{"formula": "rhombohedral Sc4WC4Te", "sg": "R-3m", "xc": "r²SCAN", "formation energy [eV/atom]": -0.63}
{"formula": "monoclinic CuAsF6(10-2)", "sg": "C2/m", "xc": "r²SCAN", "specific surface energy [J m-2]": 0.06}
{"formula": "orthorhombic Th2Ge2SiTe", "sg": "Ama2", "xc": "r2SCAN, from the Fermi surface", "mean free-carrier plasma frequency ωpl [eV]": 1.70}
{"formula": "Hf2GeSiO8", "sg": "I-4m2", "xc": "DD-r2SCANH with spin-orbit coupling", "theoretical bandgap energy [eV]": 8.19}
{"formula": "orthorhombic ScMgGe2", "sg": "Cmcm", "xc": "r²SCAN", "volume per atom [Å3/atom]": 19.5}
{"formula": "monoclinic KGaAl2Te4", "sg": "C2/c", "xc": "r²SCAN", "theoretical bandgap energy [eV]": 2.02}
{"formula": "monoclinic Li2MgHfO4", "sg": "P2/c", "xc": "r²SCAN", "formation energy [eV/atom]": -2.99}
{"formula": "CuAl2PN4", "sg": "Pmc21", "xc": "an optimally tuned hybrid (PBE-based)", "optimally tuned short-range exact-exchange fraction [%]": 26.4, "spread of the Wannier function used for tuning [Å²]": 2.78}
{"formula": "tetragonal Li2PbO2", "sg": "I4/mmm", "xc": "r²SCAN", "volume per atom [Å3/atom]": 11.1}
{"formula": "tetragonal Ca5Nb35C39", "sg": "P4/m", "xc": "DFT-LDA", "volume per atom [Å3/atom]": 11.2}
{"formula": "monoclinic TiWSiO7", "sg": "P21", "xc": "r²SCAN", "total magnetic moment per atom [μB per atom]": 0.00}
{"formula": "tetragonal ZnAl2GeAs4(211)", "sg": "I-42m", "xc": "r²SCAN", "specific surface energy [J m-2]": 0.86}
{"formula": "tetragonal Cu2GaAlTe4(101)", "sg": "I-4", "xc": "r2SCAN+rVV10", "specific surface energy [J m-2]": 0.55}
{"formula": "tetragonal ZrNbSe", "sg": "P4/nmm", "xc": "r²SCAN", "ρ [g/cm^3]": 7.01, "atomization energy per atom [eV/atom]": 5.83, "density of states at the Fermi level [per eV per atom]": 0.577}
{"formula": "monoclinic AgPS3", "sg": "C2/m", "xc": "an optimally tuned hybrid (PBE-based, with a spin-orbit correction)", "theoretical smallest vertical gap minus fundamental gap at the optimally tuned hybrid level [eV]": 0.29}
{"formula": "rhombohedral Mg6Zn7GaTe7Se7", "sg": "R3", "xc": "HSEsol", "total magnetic moment per atom [μB per atom]": 0.00}
{"formula": "tetragonal Ba2WMoO8", "sg": "I-4", "xc": "DD-r2SCANH with spin-orbit coupling", "theoretical bandgap energy [eV]": 7.18}
{"formula": "orthorhombic Sr3Be2ZnSi3(334)", "sg": "Cmcm", "xc": "r²SCAN", "specific surface energy [J m-2]": 0.97}
{"formula": "GaAlIr2Te8", "sg": "P2/m", "xc": "r2SCAN+D4", "sliding barrier ΔE_slide [meV/Å²]": 10.44, "interlayer sliding barrier (at the harder gap if there are two) [meV/Å²]": 10.44}
{"formula": "monoclinic AgMo6Te6", "sg": "C2/m", "xc": "r2SCAN+D4", "total magnetic moment per atom [μB per atom]": 0.00}
{"formula": "rhombohedral Cd2SiO4", "sg": "R-3", "xc": "r2SCAN+rVV10", "formation energy [eV/atom]": -2.04}
{"formula": "Co5Ni3Pt7", "sg": "Cmmm", "xc": "r²SCAN", "formation energy [eV/atom]": -0.13}
{"formula": "tetragonal Ba2SrTi2O7", "sg": "I4mm", "xc": "r²SCAN", "total magnetic moment per atom [μB per atom]": 0.00}
{"formula": "KNaTe", "sg": "Pnma", "xc": "DD-r2SCANH with spin-orbit coupling", "DD-r2SCANH minimum direct gap minus fundamental gap [eV]": 0.00}
{"formula": "CaMgSe2", "sg": "R-3m", "xc": "r²SCAN", "ρ [g/cm^3]": 3.99, "energy above the convex hull of competing phases [meV per atom]": 29, "atomization energy per atom [eV/atom]": 4.09}
{"formula": "tetragonal CsIr2Si2", "sg": "I4/mmm", "case": "spin-restricted", "xc": "r2SCAN+rVV10", "formation energy [eV/atom]": -0.47}
{"formula": "monoclinic Rb8WMo8Sb6TeO48", "sg": "C2", "xc": "HSE", "theoretical energy gap including spin-orbit interaction [eV]": 1.70}
{"formula": "monoclinic NiCoO2(111)", "sg": "C2/m", "xc": "r²SCAN", "specific surface energy [J m-2]": 1.19}
{"formula": "Hg2SO3F4", "sg": "P21/c", "xc": "HSEsol", "formation energy [eV/atom]": -1.43}
{"formula": "monoclinic TcGa31Sn7Sb16AsTe8", "sg": "Cm", "xc": "r2SCAN+rVV10", "volume per atom [Å3/atom]": 28.7}
{"formula": "tetragonal Mn5GeB2", "sg": "I4/mcm", "case": "hydrogen interstitial (H_i)", "xc": "r²SCAN", "change in total cell magnetisation on addition of one hydrogen atom [μ_B]": 0.09, "loss of net moment upon insertion of a single hydrogen atom [μ_B]": -0.09}
{"formula": "monoclinic SrWO4", "sg": "P21/c", "xc": "r²SCAN", "bulk modulus K [GPa]": 55, "measured": "SrWO4 (scheelite, I41/a): bulk modulus 63 GPa (powder, ADXRD in diamond-anvil cell)"}